Compound	Symmetry	System	Functional	Remark	Result	experiment
PdNiSi2	Pm	-	DFT-PBE	-	volume 13.7 Å³/atom	-
layered perovskite Sr2MoO4	I4/mmm	-	DFT-PBE	-	formation energy -2.63 eV/atom	-
HfSi2N3	I4/mmm	-	WC	-	theoretical band gap 0.00 eV	-
NbMoCo6	P-6m2	-	DFT-PBE	-	volume 11.7 Å³/atom	-
TiPt2S6	P-3m1	lattice parameters set to TiSn2S6 values	PBE+D3(BJ)	-	theoretical smallest direct gap 0.522 eV	-
W2Mo2S5Se3	P3m1	under biaxial strain of +3.6% in the (0001) plane	r²SCAN+rVV10	-	theoretical band gap 0.00 eV	-
ordered MnS0.5Se0.5	C222	+2.25% shear, axes [001] and [100]	DFT-PBEsol	-	theoretical band gap 1.04 eV	-
SnGe2SiO8	C2/m	-	MACE-MPA-0 (machine-learned potential)	without LO-TO splitting	highest zone-center phonon frequency 792 cm-1	-
ordered Sn0.25Ge0.75Te	C2/m	under uniaxial strain of -1.2% in the [100] direction	PBE0	doubtful: the k-points may have missed a band edge, or a crossing of bands	theoretical smallest direct gap 0.509 eV	-
bcc K	-	-	PET-OMat-S (machine-learned potential)	-	volume 72.9 Å³/atom	volume = 75.62 Å³/atom (diffraction)
Sn7Si5	P3m1	+2.4% strain along [11-20], no Poisson relaxation	GFN1-xTB (tight binding)	-	energy relative to the unstrained cell 2.563 meV/atom; uniaxial stress, positive in tension 1.327 GPa	-
CuIn5Se8	P-42m	-	DFT (LDA)	-	volume 26.4 Å³/atom	-
diamond-cubic Ge	Fd-3m	-	DFT (r2SCAN)	-	shear modulus (Hill average) 54.98 GPa; Young's modulus (Hill average) 132.0 GPa; elastic constant C11 127.6 GPa; elastic constant C12 46.20 GPa; elastic constant C44 67.23 GPa	shear modulus = 56.4 GPa (treated as isotropic solid), Young's modulus = 130 GPa, C11 = 128.53 GPa (single crystal, 293 K, high purity), C12 = 49.4 GPa (298 K), C44 = 67.1 GPa (at room temperature, by ultrasonic waves, on a single crystal)
Ir5Ni3Ge4	Pmm2	-	revPBE	-	density of states within about 0.4 eV of the Fermi level 0.584 states/eV per atom	-
SnGe2N4	Imma	-	PET-OMAD-S (machine-learned potential)	-	bulk modulus 201 GPa	-
Ba3Ti2O7	Fmm2	(001)-plane biaxial strain: +2%, cell clamped out of plane	DFT-PBEsol	-	energy relative to the unstrained cell 8.803 meV/atom; mean in-plane stress, positive in tension 5.018 GPa	-